Computed values

monoclinic ordered Sb2S1.5Se1.5 (space group #11)
functional: r2SCAN+D3(BJ)
calculated widest gap near the Fermi level: 1.091 eV
calculated gap between filled and empty levels: 1.091 eV
experiment: Sb2S1.5Se1.5 (alloy, Pnma): band gap 1.33 eV (nanostructure, optical absorption)

tetragonal Ti2CoAl2 (space group #107), neutral missing Al atom (12-fold site), 25-atom cell, from the pure elements
functional: DFT-HSE06
remark: doubtful: it includes the strain energy of another functional's geometry
defect formation energy: 3.3 eV

monoclinic Ca2HgBr6 (space group #12), two-dimensional (2D) nanosheet, 4 layers
functional: rVV10
electron affinity: 5.4 eV

monoclinic Ti2Pd3 (space group #12), Ti-site In, 1 in 12
functional: DFT-PBEsol
density of states within about 0.4 eV of the Fermi level: 0.824 states/eV per atom